{"compound": "SrCa3Zn2", "space_group": "P4mm", "method": "DFT-r2SCAN", "C33 [GPa]": 35.49, "C44 [GPa]": 15.82, "polycrystalline Poisson's ratio ν (Hill average)": 0.231, "longitudinal wave speed c_L in a polycrystal [km/s]": 3.926, "transverse sound velocity v_t of the polycrystalline aggregate [km/s]": 2.323, "θ_D from elastic constants [K]": 241.3}
{"compound": "TiTaInC", "space_group": "P6_3mc", "method": "DFT-PBEsol", "C33 [GPa]": 282.6, "C44 [GPa]": 112.5, "polycrystalline Poisson's ratio ν (Hill average)": 0.234, "longitudinal wave speed c_L in a polycrystal [km/s]": 5.604, "transverse sound velocity v_t of the polycrystalline aggregate [km/s]": 3.304, "θ_D from elastic constants [K]": 443.3}
{"compound": "V2GeN", "space_group": "P6_3/mmc", "method": "DFT-PBEsol", "C33 [GPa]": 323.4, "C44 [GPa]": 136.2, "polycrystalline Poisson's ratio ν (Hill average)": 0.302, "longitudinal wave speed c_L in a polycrystal [km/s]": 6.989, "transverse sound velocity v_t of the polycrystalline aggregate [km/s]": 3.723, "θ_D from elastic constants [K]": 550.7}
{"compound": "β-beryllium monoxide", "method": "DFT-r2SCAN", "C33 [GPa]": 482.4, "C44 [GPa]": 138.9, "polycrystalline Poisson's ratio ν (Hill average)": 0.229, "longitudinal wave speed c_L in a polycrystal [km/s]": 11.62, "transverse sound velocity v_t of the polycrystalline aggregate [km/s]": 6.894, "θ_D from elastic constants [K]": 1180, "experimental value": "BeO (P63mc): Poisson's ratio = 0.201 (isotropic average of measured elastic constants), longitudinal speed of sound = 11720 m/s (ceramic, 99.5% pure, density 2.86 g/cm3, acoustic microscopy pulse echo), Debye temperature = 1173 K (approximate); BeO (wurtzite, P63mc): transverse speed of sound = 7.279 km/s (298 K, Hill average from single-crystal constants, ultrasonic pulse)"}
{"compound": "Ba2SrBr6", "space_group": "P-62m", "method": "vdW-DF3-opt1", "C33 [GPa]": 48.27, "C44 [GPa]": 19.59, "polycrystalline Poisson's ratio ν (Hill average)": 0.304, "longitudinal wave speed c_L in a polycrystal [km/s]": 3.389, "transverse sound velocity v_t of the polycrystalline aggregate [km/s]": 1.797, "θ_D from elastic constants [K]": 189.8}
{"compound": "Ta2Os", "space_group": "P-3m1", "method": "DFT-HSE06", "C33 [GPa]": 454.6, "C44 [GPa]": 165.6, "polycrystalline Poisson's ratio ν (Hill average)": 0.277, "longitudinal wave speed c_L in a polycrystal [km/s]": 5.073, "transverse sound velocity v_t of the polycrystalline aggregate [km/s]": 2.819, "θ_D from elastic constants [K]": 368.0}
{"compound": "ZrVAg", "space_group": "P4/nmm", "method": "DFT-PBEsol", "C33 [GPa]": 158.6, "C44 [GPa]": 30.43, "intraband plasma frequency ω_p (isotropic average) [eV]": 4.156, "basal-plane Drude plasma energy ħω_p [eV]": 4.514, "intraband plasma frequency ω_p (E ∥ c) [eV]": 3.329, "orientation-averaged ρλ product [10⁻¹⁶ Ω m²]": 11.68}
{"compound": "Mg2Hg3Te5", "space_group": "I-4m2", "method": "DFT-PBEsol", "C33 [GPa]": 47.56, "C44 [GPa]": 17.51, "polycrystalline Poisson's ratio ν (Hill average)": 0.353, "longitudinal wave speed c_L in a polycrystal [km/s]": 2.992, "transverse sound velocity v_t of the polycrystalline aggregate [km/s]": 1.427, "θ_D from elastic constants [K]": 147.5}
{"compound": "Ca2Cu2AsSb", "space_group": "P-6m2", "method": "DFT-PBEsol", "C33 [GPa]": 70.46, "C44 [GPa]": 34.80, "polycrystalline Poisson's ratio ν (Hill average)": 0.240, "longitudinal wave speed c_L in a polycrystal [km/s]": 4.679, "transverse sound velocity v_t of the polycrystalline aggregate [km/s]": 2.737, "θ_D from elastic constants [K]": 327.6}
{"compound": "Zr3IrGa5", "space_group": "P-62m", "method": "DFT-PBEsol", "C33 [GPa]": 228.6, "C44 [GPa]": 108.2, "polycrystalline Poisson's ratio ν (Hill average)": 0.271, "longitudinal wave speed c_L in a polycrystal [km/s]": 5.228, "transverse sound velocity v_t of the polycrystalline aggregate [km/s]": 2.929, "θ_D from elastic constants [K]": 377.6}
{"compound": "Sc3MoRu4", "space_group": "P4/mmm", "method": "DFT-HSE06", "C33 [GPa]": 317.1, "C44 [GPa]": 81.56, "polycrystalline Poisson's ratio ν (Hill average)": 0.283, "longitudinal wave speed c_L in a polycrystal [km/s]": 5.944, "transverse sound velocity v_t of the polycrystalline aggregate [km/s]": 3.268, "θ_D from elastic constants [K]": 432.5}
{"compound": "Zr4S5Te3", "space_group": "P3m1", "method": "rVV10", "C33 [GPa]": 39.72, "C44 [GPa]": 6.99, "polycrystalline Poisson's ratio ν (Hill average)": 0.284}
{"compound": "HfNiAs", "space_group": "P6_3/mmc", "method": "DFT-r2SCAN", "C33 [GPa]": 221.8, "C44 [GPa]": 84.50, "polycrystalline Poisson's ratio ν (Hill average)": 0.307, "longitudinal wave speed c_L in a polycrystal [km/s]": 4.957, "transverse sound velocity v_t of the polycrystalline aggregate [km/s]": 2.616, "θ_D from elastic constants [K]": 348.6}
{"compound": "Ti3Pt2Si", "space_group": "P4/mmm", "method": "optB88-vdW", "C33 [GPa]": 298.2, "C44 [GPa]": 77.94, "polycrystalline Poisson's ratio ν (Hill average)": 0.332, "longitudinal wave speed c_L in a polycrystal [km/s]": 5.080, "transverse sound velocity v_t of the polycrystalline aggregate [km/s]": 2.548, "θ_D from elastic constants [K]": 343.4}
{"compound": "VBrCl", "space_group": "P3m1", "method": "DFT (LDA)", "remark": "not the ground state", "C33 [GPa]": 40.58, "C44 [GPa]": 13.22, "polycrystalline Poisson's ratio ν (Hill average)": 0.286}
{"compound": "Ge3S2Se4", "space_group": "P-3m1", "method": "DFT (LDA)", "C33 [GPa]": 32.62, "C44 [GPa]": 10.75, "polycrystalline Poisson's ratio ν (Hill average)": 0.287}
{"compound": "Ag2AlBSe4", "space_group": "I-4", "method": "DFT-PBEsol", "C33 [GPa]": 84.99, "C44 [GPa]": 14.94, "polycrystalline Poisson's ratio ν (Hill average)": 0.386, "longitudinal wave speed c_L in a polycrystal [km/s]": 4.149, "transverse sound velocity v_t of the polycrystalline aggregate [km/s]": 1.786, "θ_D from elastic constants [K]": 216.8}
{"compound": "Y4CuZn2Al", "space_group": "R-3m", "method": "DFT-PBEsol", "C33 [GPa]": 133.5, "C44 [GPa]": 31.90, "polycrystalline Poisson's ratio ν (Hill average)": 0.285, "longitudinal wave speed c_L in a polycrystal [km/s]": 4.564, "transverse sound velocity v_t of the polycrystalline aggregate [km/s]": 2.502, "θ_D from elastic constants [K]": 298.0}
{"compound": "SrLuZn2Si2", "space_group": "P-3m1", "method": "DFT-PBEsol", "C33 [GPa]": 83.23, "C44 [GPa]": 44.05, "intraband plasma frequency ω_p (isotropic average) [eV]": 3.503, "basal-plane Drude plasma energy ħω_p [eV]": 4.130, "intraband plasma frequency ω_p (E ∥ c) [eV]": 1.641, "orientation-averaged ρλ product [10⁻¹⁶ Ω m²]": 19.37}
{"compound": "ZrNi2Sn", "space_group": "P6_3/mmc", "method": "DFT-PBEsol", "C33 [GPa]": 245.7, "C44 [GPa]": 72.10, "polycrystalline Poisson's ratio ν (Hill average)": 0.308, "longitudinal wave speed c_L in a polycrystal [km/s]": 5.428, "transverse sound velocity v_t of the polycrystalline aggregate [km/s]": 2.860, "θ_D from elastic constants [K]": 381.3, "experimental value": "ZrNi2Sn (Heusler, Fm-3m): Debye temperature = 318 K"}
{"compound": "Ir2AuZn3", "space_group": "P4/mmm", "method": "DFT-HSE06", "C33 [GPa]": 265.5, "C44 [GPa]": 89.78, "polycrystalline Poisson's ratio ν (Hill average)": 0.311}
{"compound": "V3Mo2", "space_group": "I4/mmm", "method": "DFT-PBEsol", "C33 [GPa]": 381.2, "C44 [GPa]": 32.83, "intraband plasma frequency ω_p (isotropic average) [eV]": 7.115, "basal-plane Drude plasma energy ħω_p [eV]": 7.448, "intraband plasma frequency ω_p (E ∥ c) [eV]": 6.398, "orientation-averaged ρλ product [10⁻¹⁶ Ω m²]": 5.663}
{"compound": "GaAl4As3N2", "space_group": "R3m", "method": "DFT-PBEsol", "C33 [GPa]": 208.7, "C44 [GPa]": 36.45, "polycrystalline Poisson's ratio ν (Hill average)": 0.325, "hardness (Vickers, empirical estimate) [GPa]": 5.371, "longitudinal wave speed c_L in a polycrystal [km/s]": 5.807, "transverse sound velocity v_t of the polycrystalline aggregate [km/s]": 2.956}
{"compound": "SrPtZnAl2", "space_group": "I4mm", "method": "HSEsol", "C33 [GPa]": 118.8, "C44 [GPa]": 42.67, "polycrystalline Poisson's ratio ν (Hill average)": 0.309, "longitudinal wave speed c_L in a polycrystal [km/s]": 4.195, "transverse sound velocity v_t of the polycrystalline aggregate [km/s]": 2.206, "θ_D from elastic constants [K]": 270.3}
{"compound": "Cs2SrPbBi2", "space_group": "P-4m2", "method": "DFT-HSE06", "C33 [GPa]": 20.03, "C44 [GPa]": 3.72, "polycrystalline Poisson's ratio ν (Hill average)": 0.355, "longitudinal wave speed c_L in a polycrystal [km/s]": 1.950, "transverse sound velocity v_t of the polycrystalline aggregate [km/s]": 0.924, "θ_D from elastic constants [K]": 85.13}
{"compound": "Ti2W3S4Se6", "space_group": "P3m1", "method": "r²SCAN+rVV10", "C33 [GPa]": 43.52, "C44 [GPa]": 15.02, "polycrystalline Poisson's ratio ν (Hill average)": 0.213}
{"compound": "NbAgAu", "space_group": "P6_3/mmc", "method": "DFT-PBEsol", "C33 [GPa]": 401.3, "C44 [GPa]": 44.07, "polycrystalline Poisson's ratio ν (Hill average)": 0.324, "longitudinal wave speed c_L in a polycrystal [km/s]": 4.625, "transverse sound velocity v_t of the polycrystalline aggregate [km/s]": 2.360, "θ_D from elastic constants [K]": 307.9}
{"compound": "CaLa2InS", "space_group": "P4/mmm", "method": "DFT-r2SCAN", "C33 [GPa]": 103.2, "C44 [GPa]": 19.98, "polycrystalline Poisson's ratio ν (Hill average)": 0.255, "longitudinal wave speed c_L in a polycrystal [km/s]": 4.298, "transverse sound velocity v_t of the polycrystalline aggregate [km/s]": 2.466, "θ_D from elastic constants [K]": 255.7}
{"compound": "MoPtZn", "space_group": "P4mm", "method": "DFT-HSE06", "C33 [GPa]": 219.7, "C44 [GPa]": 103.9, "polycrystalline Poisson's ratio ν (Hill average)": 0.264, "longitudinal wave speed c_L in a polycrystal [km/s]": 4.860, "transverse sound velocity v_t of the polycrystalline aggregate [km/s]": 2.752, "θ_D from elastic constants [K]": 370.9}
{"compound": "GaAlPSb", "space_group": "P3m1", "method": "DFT-PBEsol", "C33 [GPa]": 139.8, "C44 [GPa]": 28.67, "polycrystalline Poisson's ratio ν (Hill average)": 0.266, "hardness (Vickers, empirical estimate) [GPa]": 5.555, "longitudinal wave speed c_L in a polycrystal [km/s]": 5.193, "transverse sound velocity v_t of the polycrystalline aggregate [km/s]": 2.934}
{"compound": "alpha-MgH2", "space_group": "P42/mnm", "system": "at 1.5 GPa", "method": "DFT-PBEsol", "C33 [GPa]": 141.5, "C44 [GPa]": 38.39, "polycrystalline Poisson's ratio ν (Hill average)": 0.267, "longitudinal wave speed c_L in a polycrystal [km/s]": 8.160, "transverse sound velocity v_t of the polycrystalline aggregate [km/s]": 4.601, "θ_D from elastic constants [K]": 713.9}
{"compound": "SrCaNI", "space_group": "P63mc", "method": "DFT-PBEsol", "C33 [GPa]": 92.99, "C44 [GPa]": 27.54, "polycrystalline Poisson's ratio ν (Hill average)": 0.248, "longitudinal wave speed c_L in a polycrystal [km/s]": 4.455, "transverse sound velocity v_t of the polycrystalline aggregate [km/s]": 2.579, "θ_D from elastic constants [K]": 295.6}